GW (G0W0@PBE) predicts that niningerite (MgS) has a computed band gap of 4.27 eV.
GW (G0W0@PBE) predicts that CuAu-I Ga0.5Al0.5As has a computed band gap of 1.76 eV.
HSE06 hybrid DFT predicts that In2GaN3 (P-3m1) (at the lattice parameters of Sc2GaN3) has a computed band gap of 1.72 eV.
GW (G0W0@PBE) predicts that ZnO has a computed band gap of 1.86 eV. Experimentally, it has a band gap of 3.37 eV (wurtzite, bulk).
WC gives PdAuInSb (P3m1) a computed band gap of 0.00 eV.
GGA-PBEsol predicts that CdF2 (P42/mnm) has a computed band gap of 2.71 eV. Experimentally, CdF2 (Fm-3m) has a band gap of 8.0 eV (approximate).
GW (G0W0@PBE) gives zinc-blende BeSe (F-43m) a computed band gap of 3.77 eV. Measurements on BeSe (F-43m) find a band gap of 4.2 eV.
r2SCAN meta-GGA gives CaZn2P2 (P-3m1) a computed band gap of 1.12 eV.
PBE0 gives RbN3 (P4/mmm) (at p = 8 GPa) a computed band gap of 5.78 eV.
HSE06@PBE predicts that ZnGeN2 (R-3m) (+1% biaxial strain in the (0001) plane) has a computed band gap of 1.75 eV. Measurements on unstrained ZnGeN2 (orthorhombic, Pna21) find a band gap of 3.3 eV (direct).
r2SCAN meta-GGA gives LiC (Immm) (-0.8% biaxial strain in the (001) plane) a computed band gap of 3.56 eV.
r2SCAN meta-GGA gives cristobalite-type BAsO4 (I-4) (at p = 3 GPa) a computed band gap of 5.43 eV.
HSE06@PBE predicts that BeZnS2 (P3m1) (+2% uniaxial strain parallel to [0001]) has a computed band gap of 4.11 eV.
RPBE+D3 predicts that CaF2 (Fm-3m) has a computed band gap of 7.82 eV. In experiments on it, the band gap is 12.0 eV.
HSE06 hybrid DFT predicts that BGaAs2 (P-4m2) has a computed band gap of 1.03 eV.
DFT-LDA predicts that zinc-blende LiBr has a computed band gap of 4.64 eV. Experimentally, LiBr (NaCl structure, Fm-3m) has a band gap of 7.95 eV.
HSE06 hybrid DFT gives half-Heusler TiPtGe (F-43m) a computed band gap of 1.70 eV.
HSE03 predicts that B2PN (P-4m2) has a computed band gap of 1.06 eV.
r2SCAN meta-GGA gives NbMo2CN2 (P-6m2) a computed band gap of 0.00 eV.
HSE06 hybrid DFT predicts that GaSb has a computed band gap of 0.73 eV. As measured, it has a band gap of 0.8 eV (80 K, optical absorption edge).
HSE06 hybrid DFT predicts that NaCl-type MgSe (at p = 1.5 GPa) has a computed band gap of 2.74 eV. As measured, MgSe (zinc blende, F-43m) at ambient pressure has a band gap of 4.05 eV (300 K).
GGA-PBE gives ZnSiN2 (R-3m) (biaxially strained by +2% in the (11-20) plane) a computed band gap of 2.06 eV.
GW (G0W0@PBE) gives tetragonal TlInSe2 a computed band gap of 1.35 eV. When it is measured, the band gap is 1.18 eV (300 K, optical absorption edge).
HSE06@PBE predicts that cubic Li3Bi (Fm-3m) has a computed band gap of 0.82 eV. When Li3Bi (Fm-3m) is measured, the band gap is 0.7 eV (thermal gap).